Simulation summary

Task: estimate the MACE-MPA-0 (machine-learned potential) result for Sr2LaFeRu2O9 (space group P-3m1).
Answer: volume 12.6 Å³ per atom

Task: estimate the r2SCAN result for AgTaF6 (silver tantalum fluoride) (space group R-3m).
Answer: ρ_calc 6.006 g/cm^3, mean nearest-neighbor separation 2.000 Å, a-axis lattice constant 7.268 Å, unit-cell parameter c 7.302 Å and mean distance d_avg of the 12 nearest atoms from the Ag site 2.809 Å

Task: estimate the PET-OMAD-S (machine-learned potential) result for Pb3Ge4 (space group R-3m) (remark: metallic, and in good metals electrons carry most of the heat; the lattice part leaves out scattering by electrons, so may be too high).
Answer: frequency of the lowest Γ-point optical mode (negative values denote imaginary frequencies) 15.27 cm⁻¹, orientation-averaged phonon thermal conductivity at room temperature 4.094 W m-1 K-1, phonon thermal conductivity κ_ph in the plane normal to c at room temperature 4.494 W m-1 K-1, phonon thermal conductivity along the c-axis at room temperature 3.292 W m-1 K-1 and lattice thermal conductivity (κ_xx + κ_yy + κ_zz)/3 at room temperature with one isotope per element 4.150 W m-1 K-1

Q: What does rVV10 give for C6N4 (space group P21/c) (at 2 GPa) (remark: without LO-TO splitting)?
A: The maximum zone-center phonon frequency (no LO-TO splitting) is 2264 cm⁻¹.

Task: estimate the HSE06 result for Fr2LuAgI3Br3 (space group Fmm2).
Answer: theoretical band-gap energy 3.48 eV

Task: estimate the HSE06 result for C15 TaV2.
Answer: E_f -0.17 eV per atom

Q: What does r²SCAN+rVV10 give for intermetallic Hf3Ru2Au (space group P4/mmm) (same cell size and shape as Hf3Ru2Cu)?
A: The theoretical band-gap energy is 0.00 eV.

Q: What does LDA give for Ag5SnSb (silver tin antimonide) (space group P4/mmm)?
A: The volume is 19.4 Å³ per atom.

Q: What does HSE06 give for PdMn7 (space group Fm-3m) (remark: doubtful; without LO-TO splitting)?
A: The maximum zone-center phonon frequency (no LO-TO splitting) is 235 cm⁻¹.

Task: estimate the HSE06 result for In2GaAlP4 (space group P3m1) (at 2 GPa).
Answer: relative volume variation -2.427 %

Q: What does HSE06 give for CsHF (space group C2/m)?
A: The theoretical band-gap energy is 7.24 eV.

Q: What does r2SCAN give for intermetallic Zr3Ir6Fe2Co (space group C2/m) (remark: doubtful: it relaxed to a cell whose proportions differ from the given one's by over 8%)?
A: The magnetic moment per atom is 0.80 μB/atom.

Q: What does HSE06 give for CrAl2ScN (chromium aluminum scandium nitride) (space group P4/mmm) (remark: doubtful: it relaxed to a cell whose proportions differ from the given one's by over 8%)?
A: The volume is 14.6 Å³ per atom.

Task: estimate the HSE06 result for Y2Cl3I3 (space group P-6).
Answer: m_e* 0.86 m0

Q: What does r²SCAN+rVV10+SOC give for BaSrSc4In2Ga2 (space group Amm2)?
A: The density of electronic states g(E) within roughly 0.2 eV on either side of the Fermi level is 1.004 states/eV per atom.

Q: What does r2SCAN give for intermetallic RuSn2 (space group I4/mcm) (-0.8% (100) biaxial strain)?
A: The unit-cell parameter c is 5.721 Å, the ρ_calc is 9.673 g/cm^3, the mean nearest-neighbor separation is 2.777 Å, the minimum first-shell distance around Sn is 2.777 Å, the maximum first-shell bond length around tin is 3.548 Å and the strain component in the direction normal to (100) is 0.594 %.
In experiments on unstrained RuSn2 (I4/mcm), a = 6.389, c = 5.693 Å (diffraction).

Q: What does r2SCAN give for Si2GeSn (space group R3m) (+2.4% biaxial strain in the (0001) plane)?
A: The E_strain is 13.39 meV/atom and the avg. in-plane stress (+ = tension) is 3.613 GPa.

Task: estimate the MACE-MPA-0 (machine-learned potential) result for Cs2RbMg3H9 (space group R-3m).
Answer: E_f -0.31 eV per atom

Q: What does PBEsol give for intermetallic Rh2PtGa (space group P4/mmm)?
A: The density of electronic states g(E) within roughly 0.2 eV on either side of the Fermi level is 0.850 states/eV per atom, the avg. Fermi velocity v_F is 3.886 10⁵ m/s, the arithmetic mean of the Voigt and Reuss shear moduli is 87.23 GPa, the VRH-averaged elastic modulus E is 234.1 GPa, the elastic modulus C11 is 319.4 GPa and the elastic modulus C12 is 191.3 GPa.

Q: What does MACE-MPA-0 (machine-learned potential) give for intermetallic Ti3Ni (space group P4/mmm)?
A: The volume is 15.3 Å³ per atom.

Q: What does PBEsol give for CaCo2Si2 (calcium cobalt silicide) (space group I4/mmm)?
A: The volume is 14.5 Å³ per atom.

Q: What does PBEsol give for HfSnO4 (hafnium tin oxide) (space group C2/c) (+1.5% (100) biaxial strain) (remark: without LO-TO splitting)?
A: The maximum zone-center phonon frequency (no LO-TO splitting) is 692 cm⁻¹.

Q: What does r²SCAN50 give for In2S3 (indium sulfide) (space group C2/m)?
A: The theoretical minimum direct band gap is 4.353 eV.
In experiments on In2S3 (β, I41/amd), the smallest direct gap is 2.0 eV (300 K, optical).

Task: estimate the r2SCAN result for Cu2BiAlOSe3 (space group P1).
Answer: ρ_calc 6.239 g/cm^3, mean nearest-neighbor separation 2.174 Å, a-axis lattice constant 5.205 Å, b-axis length 5.631 Å, unit-cell parameter c 6.548 Å and average Bi-site bond length (first coordination sphere) 2.568 Å